Simulation summary

Crystal, Symmetry, Case, measured, Method, Calculated energy gap [eV]
NbVO4, Cmmm, +0.75% uniaxial strain along [001], -, revTPSS, 0.00
GeSi2C3, #186, on the lattice of SnSi2C3, -, HSE06@PBE, 2.61
HfZrO4, P-4m2, -, -, MS2, 4.61
BaPbOS, #160, +1% uniaxial strain along [0001], -, RPBE, 2.04
Sb2Te3, #166, "+2% biaxial strain in the (0001) plane, other dimensions held", unstrained Sb2Te3 (R-3m): band gap 0.3 eV (300 K), optB88-vdW, 0.00
TiSiC2, #186, -1.5% uniaxial strain along [0001], -, LAK, 1.66
2H-ScCuO2, -, -2.4% biaxial strain in the (10-10) plane, unstrained ScCuO2 (phase not stated): band gap 3.5 eV, B3LYP, 3.95
ZrSi5N8, #166, -, -, HSE06@PBE, 3.06
monoclinic HfO2, -, -, band gap 5.8 eV (monoclinic), r2SCAN meta-GGA, 4.53
Ga4TeSe2S, P3m1, P3m1 order with 0% unlike pairs, -, DFT-LDA, 0.26
rock salt NaF, -, -, band gap 11.5 eV (approximate value), DFT (PBE), 6.72
SrCaHfZrO6, #216, at 6 GPa, -, HSE06@PBE, 5.45
Ga5AlP6, #156, +4.5% shear strain between [0001] and [1-100], -, HSE06@PBE, 1.88
YScSi2O7, #5, +1.6% biaxial strain in the (100) plane, -, GW (G₀W₀@PBE), 7.61
rutile SnO2, #136, -, band gap 3.6 eV (bulk), r2SCAN+SOC, 1.78
AgO4I, #121, -, AgO4I (I41/a): band gap 1.69 eV (direct), revPBE+D3(BJ), 0.15
ZrSiO4, #65, on the lattice of ZrGeO4, "unstrained ZrSiO4 (body-centred tetragonal, I41/amd): band gap 6.5 eV (approximate)", DFT (PBE), 1.12
TaNb2WRu2, #99, "+1.5% biaxial strain in the (110) plane, other dimensions held", -, DFT (PBEsol), 0.00
LiB, #194, +2.25% shear strain between [0001] and [1-100], -, DFT (PBE), 0.00
Ba2ZrTiO6, #123, started as P4/mmm, "Ba2ZrTiO6 (alloy, Pm-3m): band gap 3.3 eV (diffuse reflectance)", r2SCAN meta-GGA, 2.60
Sc2Al3BN6, #156, -, -, HSE06 hybrid DFT, 3.58
SiO2, P41212, at 4 GPa, "SiO2 (amorphous, fused silica) at ambient pressure: band gap 8.9 eV", r2SCAN meta-GGA, 6.68
CaInGe, #189, -, -, LAK, 0.00
SrPbF4, #166, "+2% biaxial strain in the (0001) plane, other dimensions held", -, HSE06@PBE, 6.05
SrZrFe4, #216, at 12 GPa, -, DFT (PBE), 0.00
MgZn2Te3, #115, -, -, HSE06@PBE, 2.42
Li2NaBi, Fm-3m, -, -, DFT (PBE), 0.35
Zn7Se2Te5, R3m, -, -, r2SCAN0, 2.37
SnSiO4, #31, +1.5% biaxial strain in the (100) plane, -, HSE06@PBE, 3.65
Ga3P2As, #156, -, -, DFT-LDA, 1.15
WMoS4, P-6m2, -, "WMoS4 (alloy, P63/mmc): band gap 1.4 eV (photoluminescence at ambient conditions)", PBE+D3(BJ), 0.79
Hf3ReS8, #187, at 1.5 GPa, -, PBE+D3(BJ), 0.00